Within DFT (LDA), RbBaI3 [Pnma] (remark: doubtful: it includes the strain energy of another functional's geometry) is found to have an energy of formation of -2.01 eV/atom.
TaNb2P3 [No. 187] was studied in DFT (PBE), where its lattice constant a equals 3.329 Å and its lattice constant c equals 10.01 Å.
Within HSE06@PBE, Al2PAs [No. 160] is found to have a theoretical smallest direct gap of 3.007 eV.
A freestanding sheet of PdTa2S3Se3 was studied in DFT (r2SCAN), where its theoretical band gap equals 0.00 eV.
Experiment gives PbI2 (P-3m1) a volume of 41.79 Å³/atom (diffraction). 2H-lead iodide was studied in PBE+D3(BJ), where its volume equals 41.8 Å³/atom.
When MoS2 (2H monolayer, P63/mmc) is measured, the ionisation energy is 6.02 eV (monolayer, UPS). A freestanding sheet of 3R-molybdenum disulfide (2 layers) was studied in DFT (r2SCAN) (remark: doubtful), where its ionization energy equals 5.53 eV.
In experiments on bulk InSb (F-43m), the band gap is 0.16 eV. the wurtzite indium antimonide (10-10) surface (11.9 Å film) was studied in WC, where its theoretical smallest direct gap equals 0.624 eV.
A freestanding sheet of MgZnI4 [No. 10] (1 layer) was studied in r²SCAN+D3(BJ), where its hole mass (harmonic mean over directions) equals 0.521 m_e.
Cu3VSe2S2 [No. 35] was studied in DFT (PBE), where its mean distance from Se to its 4 nearest neighbours equals 2.418 Å.
Within DFT (r2SCAN), the Hf3Co2Ge3 (0 0 1) surface [No. 63] (13.2 Å film) is found to have a density of states within about 0.2 eV of the Fermi level of 0.624 states/eV per atom.
Within revPBE+D3(BJ), GaAl4P5 [No. 119] (remark: doubtful: it includes the strain energy of another functional's geometry) is found to have an energy of formation of -0.48 eV/atom.
Within DFT (PBEsol), Ba2CaZr3O9 [No. 38] is found to have a volume of 14.4 Å³/atom.
PtNiAl4 [I422] was studied in DFT (PBE), where its lattice constant a equals 6.024 Å and its lattice constant c equals 5.051 Å.
Within DFT (PBEsol), Pb4Sn2Sb2O13 [No. 44] is found to have a theoretical band gap of 1.26 eV.
A sheet of Sb2SeTe2 [R3m] (1 layer) was studied in PBE+D3(BJ), where its mean distance to the nearest neighbour equals 2.947 Å, its height between the outermost atoms equals 7.285 Å and its lattice constant a equals 4.158 Å.
Sn substituting for Sb in a sheet of InSbSe2Te (14.3% Sn) was studied in PBE+D3 (remark: doubtful), where its work function equals 4.88 eV.
Within DFT (PBE), sulfur-site phosphorus (PS) (1-fold site) in a sheet of As2SSe2 (25% P) is found to have a theoretical widest gap near the Fermi level of 0.740 eV and a theoretical gap between filled and empty levels of 0.000 eV.
Within DFT (PBE), Si5C [P3m1] is found to have a theoretical band gap of 0.00 eV.
Within DFT (LDA), Be4Se3S [No. 215] is found to have an energy of mixing from BeSe and BeS in the F-43m structure of 10.20 meV/atom.
Within SevenNet-0 (machine-learned potential), a neutral indium vacancy defect (VIn) (site 1 of 2) in bixbyite indium oxide [No. 206] (40-atom cell, In-rich) is found to have a defect formation energy of 7.75 eV.
the Sn2GePb (11-20) surface [No. 156] (9.0 Å film) was studied in DFT (PBE) (remark: doubtful: it includes the strain energy of another functional's geometry), where its surface energy equals 0.27 J/m2.
Experiment gives PtSi (Pnma) a formation enthalpy of -120 kJ/mol (298.15 K). MnP-type platinum silicide was studied in PET-OMat-S (machine-learned potential), where its energy of formation equals -0.67 eV/atom.
Within DFT (r2SCAN), a sheet of AlIn2Se2S is found to have a mean distance to the nearest neighbour of 2.473 Å, a height between the outermost atoms of 5.239 Å, a lattice constant a of 3.878 Å, a lattice constant b of 20.20 Å, a mean distance from In to its 4 nearest neighbours of 2.644 Å and a mean distance from Al to its 4 nearest neighbours of 2.478 Å.
Within DFT (PBEsol), a neutral scandium vacancy defect (VSc) (site 3 of 3) in Sc3InAl2N6 [No. 156] (48-atom cell) is found to have a largest spin moment on one atom of 0.202 μB.